According to optPBE-vdW, In2Ga5As5Sb2 (R3m) has a formation enthalpy of -0.23 eV atom⁻¹.
According to DFT-PBEsol, Sn2Ta2O7 (C2/m) has a formation enthalpy of -2.26 eV atom⁻¹.
In the lab, H4NI (Fm-3m) shows a formation enthalpy of -201.4 kJ/mol (298 K). According to SCAN+rVV10, gamma-H4NI has a formation enthalpy of -0.57 eV atom⁻¹.
At the SevenNet-0 (machine-learned potential) level, NbRu2Ni (P4/mmm) shows a formation enthalpy of -0.10 eV atom⁻¹.
Experimentally, Bi2O2Se (I4/mmm) has a formation enthalpy of -437.7 kJ/mol, or -0.9072 eV/atom (298 K, temperature dependence of measured decomposition pressure). According to vdW-DF-cx, Bi2O2Se (I4/mmm) has a formation enthalpy of -1.08 eV atom⁻¹.
According to DFT-r2SCAN, C6H7IO3 (P1) (remark: doubtful: it includes the strain energy of another functional's geometry) has a formation enthalpy of -0.24 eV atom⁻¹.
At the PET-OMAD-S (machine-learned potential) level, BaNbSb2 (R-3m) shows a formation enthalpy of -0.40 eV atom⁻¹.
According to PET-MAD-S 1.6 (machine-learned potential), ordered AuAl0.5Ga0.5S0.5Se1.5 (P1) has a formation enthalpy of -0.57 eV atom⁻¹.
According to optPBE-vdW, HfTaSi (P-62m) has a formation enthalpy of -0.55 eV atom⁻¹.
According to r2SCAN-L, WTi5ZrN7 (R3m) (remark: doubtful: it includes the strain energy of another functional's geometry) has a formation enthalpy of -1.57 eV atom⁻¹.
According to MACE-MPA-0 (machine-learned potential), NbCo3Ge2 (P63/mmc) has a formation enthalpy of -0.32 eV atom⁻¹.
According to SevenNet-l3i5 (machine-learned potential), MgAu2CoC (P4/mmm) has a formation enthalpy of 0.26 eV atom⁻¹.
According to DFT-HSE06, MgPt2Ni (P4/mmm) (spins ferromagnetic) (remark: doubtful: it includes the strain energy of another functional's geometry) has a formation enthalpy of -0.66 eV atom⁻¹.
According to LAK, ordered Zn0.5Cd0.5H2F4 (F222) (remark: doubtful: it includes the strain energy of another functional's geometry) has a formation enthalpy of -2.10 eV atom⁻¹.
According to PET-MAD-S 1.6 (machine-learned potential), ZrTaCSn (P3m1) has a formation enthalpy of -0.67 eV atom⁻¹.
At the SevenNet-l3i5 (machine-learned potential) level, Ag2Cu5 (I4/mmm) (started as Immm) shows a formation enthalpy of 0.04 eV atom⁻¹.